[WC] RbO3I [R3m]: volume = 17.9 Å³ per atom [expt.: RbO3I (Pm-3m): volume = 18.47 Å³/atom (diffraction)]
[GGA-PBEsol] Cd3HgS4 [P-43m]: volume = 25.0 Å³ per atom
[PET-OMat-S (machine-learned potential)] NbGa3 [I4/mmm], +1.5% biaxial strain in the (001) plane: volume = 16.5 Å³ per atom [expt.: unstrained NbGa3 (I4/mmm): volume = 15.65 Å³/atom (293 K, diffraction)]
[DFT-LDA] trigonal lithium zirconium nitride [#164], -1.6% isotropic strain within the (0001) plane: volume = 9.5 Å³ per atom
[GGA-PBE] α-hafnium metal: volume = 22.6 Å³ per atom [expt.: volume = 22.35 Å³/atom (diffraction)]
[MACE-MPA-0 (machine-learned potential)] rhombohedral WVC₂ (tungsten vanadium carbide) [#160]: volume = 11.8 Å³ per atom
[GGA-PBE] B2 MgLa, uniaxial strain ∥ [001]: +2%: volume = 31.3 Å³ per atom [expt.: unstrained MgLa (Pm-3m): volume = 31.17 Å³/atom (diffraction)]
[GGA-PBE] Nb₂AlC MAX phase [#194]: volume = 14.7 Å³ per atom
[r2SCAN+rVV10] cubic LiPd₂Sn intermetallic [#225]: volume = 15.4 Å³ per atom [expt.: volume = 15.36 Å³/atom (diffraction)]
[PET-OMAD-S (machine-learned potential)] C49 TiSi2 [Cmcm]: volume = 13.9 Å³ per atom [expt.: TiSi2 (Fddd): volume = 14.14 Å³/atom (diffraction)]
[r2SCAN meta-GGA] zinc-blende GaAs [F-43m]: volume = 22.9 Å³ per atom [expt.: volume = 22.59 Å³/atom (diffraction)]
[DFT-LDA] ε-dititanium nitride, +3.6% isotropic strain within the (001) plane: volume = 12.5 Å³ per atom [expt.: unstrained Ti2N (P42/mnm): volume = 12.37 Å³/atom (diffraction)]